Simulation summary

At the DFT-PBEsol level, a neutral vacant Pt site (site 3 of 4) in ScFe2Pt9 (P4/mmm) (simulation box of 24 atoms) (remark: not the ground state) shows a near-Fermi-level density of states (DOS, window half-width ≈ 0.4 eV) of 0.929 states/eV per atom, a spin polarization around the Fermi energy of -21.46 %, a net spin magnetic moment per cell of 17.03 Bohr magnetons and a maximum local spin moment of 3.328 Bohr magnetons. At the r²SCAN+rVV10 level, FeTa2S6 (C2/m) shows a near-Fermi-level density of states (DOS, window half-width ≈ 0.4 eV) of 0.185 states/eV per atom, a spin polarization around the Fermi energy of -22.21 % and a maximum local spin moment of 2.465 Bohr magnetons. According to DFT (LDA), Sr3Al11 (C2/m) has a near-Fermi-level density of states (DOS, window half-width ≈ 0.4 eV) of 0.389 states/eV per atom. According to SOGGA, ZrNbSe2Te2 (P2/m) has a near-Fermi-level density of states (DOS, window half-width ≈ 0.4 eV) of 0.550 states/eV per atom. At the SCAN level, Hf6In2N (Fm-3m) shows a near-Fermi-level density of states (DOS, window half-width ≈ 0.4 eV) of 0.735 states/eV per atom. According to DFT-HSE06, a neutral H interstitial in Na16Ba6N (Im-3m) (46-atom cell) has a near-Fermi-level density of states (DOS, window half-width ≈ 0.4 eV) of 0.621 states/eV per atom. According to DFT-r2SCAN, a Ge-for-Al substitution in CrFe2AlB4 (Pmmm) (1 out of 4) has a near-Fermi-level density of states (DOS, window half-width ≈ 0.4 eV) of 0.325 states/eV per atom, a spin polarization around the Fermi energy of 15.77 %, a net spin magnetic moment per cell of 16.73 Bohr magnetons and a maximum local spin moment of 1.519 Bohr magnetons. At the SOGGA level, neutral interstitial N in Y4CNO2 (I4/mmm) (simulation box of 32 atoms) shows a near-Fermi-level density of states (DOS, window half-width ≈ 0.4 eV) of 0.215 states/eV per atom. According to DFT-r2SCAN, neutral interstitial In in SrLa5In6 (Immm) (simulation box of 24 atoms) has a near-Fermi-level density of states (DOS, window half-width ≈ 0.4 eV) of 0.665 states/eV per atom. According to r²SCAN-L, Y substituting for V in rutile VO2 (P42/mnm) (1 in 8) has a near-Fermi-level density of states (DOS, window half-width ≈ 0.4 eV) of 0.402 states/eV per atom, a spin polarization around the Fermi energy of 95.06 %, a net spin magnetic moment per cell of 6 Bohr magnetons and a maximum local spin moment of 1.046 Bohr magnetons. According to DFT-PBEsol, a neutral Cu vacancy in CaCuO2 (Cmcm) (32-atom cell) has a near-Fermi-level density of states (DOS, window half-width ≈ 0.4 eV) of 0.142 states/eV per atom. At the DFT-r2SCAN level, Al3N2As (P63mc) shows a near-Fermi-level density of states (DOS, window half-width ≈ 0.4 eV) of 0.083 states/eV per atom. At the MGGAC level, Ca5Ag2Al (Fmmm) shows a near-Fermi-level density of states (DOS, window half-width ≈ 0.4 eV) of 0.595 states/eV per atom. At the rVV10 level, As substituting for Te in PdTe (R-3m) (1 in 14) shows a near-Fermi-level density of states (DOS, window half-width ≈ 0.4 eV) of 0.555 states/eV per atom. According to DFT (LDA), a neutral N interstitial in Mg3La4Ag (P4/mmm) (simulation box of 32 atoms) has a near-Fermi-level density of states (DOS, window half-width ≈ 0.4 eV) of 0.921 states/eV per atom. According to DFT-r2SCAN, an O-for-P substitution (next to 3 Hf and 3 Ti) in Hf3TiBi2P2 (P3m1) (with 12.5% oxygen) has a near-Fermi-level density of states (DOS, window half-width ≈ 0.4 eV) of 0.361 states/eV per atom. At the DFT-PBEsol level, a neutral vacant Al site in WMnFeAl (F-43m) (simulation box of 32 atoms) shows a near-Fermi-level density of states (DOS, window half-width ≈ 0.4 eV) of 0.860 states/eV per atom, a spin polarization around the Fermi energy of -8.22 %, a net spin magnetic moment per cell of 1.026 Bohr magnetons and a maximum local spin moment of 0.111 Bohr magnetons. According to OFR2, a Ge-for-Nb substitution in cubic perovskite BaNbO3 (with 25% germanium) has a near-Fermi-level density of states (DOS, window half-width ≈ 0.4 eV) of 0.299 states/eV per atom. As measured, YNiO3 (monoclinic distorted perovskite, insulating state, P21/c) has an ordered moment of 0.7 μB (powder, for Ni). According to DFT (LDA), YNiO3 (Pnma) has a near-Fermi-level density of states (DOS, window half-width ≈ 0.4 eV) of 0.348 states/eV per atom, a spin polarization around the Fermi energy of -6.06 % and a maximum local spin moment of 0.497 Bohr magnetons. According to DFT-HSE06, Sc3Hf3MnSe2 (P-62m) has a near-Fermi-level density of states (DOS, window half-width ≈ 0.4 eV) of 0.739 states/eV per atom. According to DFT-r2SCAN, an O-for-N substitution in Ca3MgN (Pm-3m) (1 out of 7) has a near-Fermi-level density of states (DOS, window half-width ≈ 0.4 eV) of 0.601 states/eV per atom. According to DFT-HSE06, Ir substituting for Rh (next to 12 Rh) in Rh3Pd (P4/mmm) (1 in 24) has a near-Fermi-level density of states (DOS, window half-width ≈ 0.4 eV) of 1.013 states/eV per atom. At the vdW-DF2 level, a Bi-for-Te substitution in TaWS2Te2 (P-6m2) (1 out of 8) shows a near-Fermi-level density of states (DOS, window half-width ≈ 0.4 eV) of 0.541 states/eV per atom. According to r²SCAN+SOC, a neutral O interstitial in Ti5TaC5 (P-1) (simulation box of 33 atoms) has a near-Fermi-level density of states (DOS, window half-width ≈ 0.4 eV) of 0.311 states/eV per atom.